crystal, symmetry, case, theory, calculated electronic band gap [eV], experiment
Al₂TeO₆, P4₂/mnm, -, PBEsol+D3, 1.72, -
cubic perovskite cesium cadmium fluoride, Pm3̄m, -, HSE06, 5.44, -
WMoS₃Te, P3m1, -3% biaxial strain parallel to (0001), PBE0@PBE, 1.65, -
Sn₅Zn₂O₇, C2/m, -, r2SCAN, 0.68, -
AgO₄I, I4̄2m, "(001)-plane biaxial strain: +1%, cell clamped out of plane", vdW-DF-C09, 0.00, unstrained AgO4I (I41/a): band gap = 1.69 eV (direct)
WFeZn2, P4/mmm, -, r2SCAN, 0.00, -
MnGaGe, P4/nmm, -, LDA, 0.00, -
zirconium tetrachloride, P2/c, [010]–[001] shear strain: +0.75%, PBE+D3(BJ), 3.58, -
anatase-type ZrO2, I41/amd, -1.5% uniaxial strain along [001], HSE06@PBE, 5.81, unstrained ZrO2 (phase not stated): band gap = 5.8 eV
Hf₂Ti₃N₅, C2/m, -2.4% biaxial strain parallel to (001), PBEsol, 0.00, -
InGaN2, P-4m2, -, GW (G₀W₀@PBE), 0.71, "In0.5Ga0.5N (alloy, wurtzite, P63mc): band gap = 1.75 eV (film, 295 K, optical absorption)"
SiSn, P63mc, -, HSEsol, 0.70, -